Simulation summary

In3 Pb3 Sc2 [P-4m2, #115] by r²SCAN -> volume 25 Å³/atom
TiC [P63/mmc] by r²SCAN -> volume 10 Å³/atom; vs experiment: TiC (Fm-3m): volume 10.13 Å³/atom (diffraction)
Nb9 Ti4 [I4/m, #87] by GGA-PBEsol -> volume 17 Å³/atom
Al1 Ca1 O4 Pr1 [I4mm, #107] by r²SCAN -> volume 12 Å³/atom
MnReBr6 [P-31m] by r2SCAN+U -> volume 32 Å³/atom
paratellurite (TeO2) by r²SCAN -> volume 15 Å³/atom; vs experiment: volume 14.66 Å³/atom (diffraction)
Rb2WNCl5 [I4/mmm] by r2SCAN+rVV10 -> volume 27 Å³/atom
Co1 Ga2 Mg1 [C2/m, #12] by r²SCAN -> volume 15 Å³/atom
Al4 Mg1 Ni1 S8 [R3m, #160] by r²SCAN -> volume 18 Å³/atom
Cd2 Cs1 [I4/mmm, #139] by r²SCAN -> volume 40 Å³/atom
B1 Ba1 F6 Li1 [P21, #4] by GGA-PBE -> volume 14 Å³/atom
Be2 Co3 Hf1 [P6/mmm, #191] by GGA-PBE -> volume 11 Å³/atom
K2CaSe2 [P-3m1] by r2SCAN+rVV10 -> volume 31 Å³/atom
Au1 Cs1 O1 [Pnma, #62] by r2SCAN+rVV10 -> volume 28 Å³/atom; vs experiment: Au1 Cs1 O1 (I4/mmm): volume 26.54 Å³/atom (diffraction)
F3 O3 Os1 Rb1 [R3, #146] by r²SCAN -> volume 17 Å³/atom
Br1 Mn2 N1 [I-42d, #122] by r²SCAN -> volume 18 Å³/atom
In2 Se2 Te2 Zn1 [C2, #5] by r²SCAN -> volume 31 Å³/atom
B-Ta2O5 by GGA-PBE -> volume 12 Å³/atom; vs experiment: Ta2O5 (Pmmm): volume 12.73 Å³/atom (diffraction)
NaLi2As [P63/mmc] by GGA-PBE -> volume 20 Å³/atom
Gd5 Li1 N2 Tl2 [P4/mmm, #123] by r²SCAN -> volume 22 Å³/atom
Cd4 Se1 Te3 [I-42m, #121] by HSE -> volume 34 Å³/atom
Li1 O3 Pt2 [C2/m, #12], ISPIN = 1 by r²SCAN -> volume 13 Å³/atom
MnFeO2(OH)2 [Cc] by r2SCAN+U -> volume 8 Å³/atom
FeNiGe [P-62m] by r²SCAN -> volume 13 Å³/atom
As3 Cl2 Cs1 O4 [P1, #1] by r2SCANh -> volume 24 Å³/atom
Ag2 In1 Li4 [C2/m, #12] by r2SCAN+rVV10 -> volume 17 Å³/atom
As2 Ba2 Bi1 [Fmmm, #69] by GGA-PBE -> volume 35 Å³/atom
Y3Sn [I-4] by r²SCAN -> volume 31 Å³/atom
Ag1 F6 Li1 Na2 [Fm-3m, #225] by r²SCAN -> volume 13 Å³/atom
Br4 I2 Ni1 Se2 [P-1, #2] by r2SCAN+rVV10 -> volume 32 Å³/atom
As1 Na1 [P212121, #19] by r2SCAN+rVV10 -> volume 24 Å³/atom
Ag1 F6 K1 Rb2 [I4/m, #87] by r²SCAN -> volume 18 Å³/atom